DFT results

YNbO₄ (yttrium niobate) (P2₁, monoclinic)
functional: MACE-MPA-0 (machine-learned potential)
volume per atom: 12.5 Å^3/atom
experiment: YNbO4 (C2/c): volume 12.36 Å³/atom (diffraction)

ZrRuP (zirconium ruthenium phosphide) (P31m, trigonal), substitutional Au on the Ru site, sublattice concentration 1/9
functional: AM05
remark: doubtful: it includes the strain energy of another functional's geometry
energy of substitution: 1.45 eV

Ti₃Se₄ (P6₃/m, hexagonal), neutral Se vacancy (6-fold site), periodic cell with 28 atoms
functional: LAK
mean density of states in a window of roughly ±0.4 eV centred on E_F: 0.681 states/eV per atom

Pt₃SSe₂Te₃ (P3m1, trigonal)
functional: PBE+D3(BJ)
a-axis lattice constant: 3.897 Å
c-axis length: 14.67 Å
density: 9.965 g/cm³
mean nearest-neighbour (NN) spacing: 2.587 Å
mean interlayer distance: 14.67 Å

MoGeSi (P2₁/m, monoclinic)
functional: PET-OMat-S (machine-learned potential)
VRH shear modulus G: 105.0 GPa
Hill-averaged Young's modulus: 259.6 GPa

ZrSnS₄ (Imma, orthorhombic)
functional: rev-vdW-DF2
enthalpy of formation: -1.05 eV/atom

chalcopyrite lithium indium telluride, (110) face, slab thickness = 13.8 Å
functional: DFT (PBE)
valence band maximum below the vacuum level: 5.60 eV

GaAlSb2 (Cm), (010) surface, 11.0 Å film
functional: r2SCAN meta-GGA
mean density of states in a window of roughly ±0.2 eV centred on E_F: 0.347 states/eV per atom